Calculated properties

HSE06@PBE gives Nb2O5 (Pmmn) (-3% biaxial strain in the (010) plane) a calculated band gap of 3.86 eV. As measured, Nb2O5 (phase not stated) has a band gap of 3.4 eV (n-type).

DFT-r2SCAN predicts that Cs2 F6 Pd1 (Fm-3m, No. 225) (+2% uniaxial strain along [111], other dimensions held) has a calculated band gap of 2.73 eV.

HSE06@PBE predicts that ordered ZnS0.75Se0.25 (P3m1, No. 156) (+1.5% biaxial strain in the (0001) plane, other dimensions held) has a calculated band gap of 2.65 eV.

r²SCAN+D3(BJ) gives Bi4S3Te3 (P2/m) a calculated band gap of 0.44 eV. Experiment gives Bi2Te1.5S1.5 (alloy, R-3m) a band gap of 0.2 eV (ARPES at 10-80 K).

HSE06@PBE gives InAl2P3 (Pmm2) (+2% uniaxial strain along [010]) a calculated band gap of 2.12 eV.

LAK predicts that Hf1 N1 Zr1 (Cmmm, No. 65) (at 4 GPa) has a calculated band gap of 0.00 eV.

rSCAN gives Co2 Fe5 Ni2 Pt1 (P4mm, No. 99) a calculated band gap of 0.00 eV.

DFT-r2SCAN gives ordered Ge1.5Si1.5N4 (C2, No. 5) a calculated band gap of 3.48 eV.

DFT-PBEsol gives ordered Hf0.5Zr0.5Se2 (R-3m, No. 166) (+1% biaxial strain in the (0001) plane) a calculated band gap of 0.00 eV.

HSEsol predicts that Ga1 N3 Sc2 (P4/mmm, No. 123) (on the lattice of Sc2AlN3) has a calculated band gap of 1.11 eV.

GLLB-SC gives ordered Hf0.5Zr0.5S2 (P-3m1, No. 164) (-4.5% uniaxial strain along [1-100]) a calculated band gap of 1.22 eV.

DFT-PBEsol predicts that Pt5TlPb (P4/mmm) has a calculated band gap of 0.00 eV.